Calculated properties

Task: estimate the PBEsol result for Bi substituting for Sn in Si2GeSn (P3m1) (1 in 9).
Answer: lattice constant a 4.078 Å, lattice constant c 6.740 Å, mean distance from the doped site to its 4 nearest neighbours 2.677 Å and change in volume per atom 0.850 %

Measurements on BaZrO3 (Pm-3m) find a volume of 14.73 Å³/atom (diffraction).
Task: estimate the SevenNet-l3i5+D3(BJ) (machine-learned potential) result for BaZrO3 (barium zirconate) (I4/mcm, #140).
Answer: volume 15.1 Å³ per atom

Task: estimate the PBEsol result for a (101) surface slab of TiSb2 (titanium diantimonide) (about 11 Å thick, with Sn for the outermost Sb).
Answer: work function 4.09 eV

Task: estimate the PET-MAD-S 1.6 (machine-learned potential) result for As(Bi) in a sheet of LaBiO2I2 (1 in 4).
Answer: substitution energy 1.06 eV

Q: What does rVV10 give for the (10-10) facet of MoC (molybdenum monocarbide) (P6_3/mmc, #194) (7.6 Å film)?
A: The density of states within about 0.2 eV of the Fermi level is 0.411 states/eV per atom.

Q: What does PET-OMat-S (machine-learned potential) give for Mn2NiAuSb2 (R3m, #160)?
A: The bulk modulus is 89 GPa.

Task: estimate the PBE result for the ordered AlP0.5As0.5(010) surface (Cm, #8) (4.0 Å film).
Answer: electron affinity 3.73 eV

Q: What does SevenNet-l3i5 (machine-learned potential) give for neutral V(Si) (site 1 of 4) in Ge2Si (Pm, #6) (24-atom cell, Si-rich)?
A: The formation energy is 1.39 eV.

Task: estimate the PBEsol+D3 result for the (010) surface of Si2N2O (Cmc21) (11.1 Å film).
Answer: calculated band gap 3.10 eV

Q: What does r2SCAN+rVV10 give for MgMn6Sn5Ge (P6mm) (remark: doubtful: it includes the strain energy of another functional's geometry)?
A: The formation energy is -0.06 eV per atom.

Task: estimate the PBE+D3 result for the ordered MgSn0.5Si0.5N2(100) surface (I-4, #82) (11.8 Å film).
Answer: calculated smallest direct gap 0.251 eV

Task: estimate the LDA result for the (11-20) surface of GaAlSb2 (R3m) (4.3 Å film).
Answer: ionization energy 5.14 eV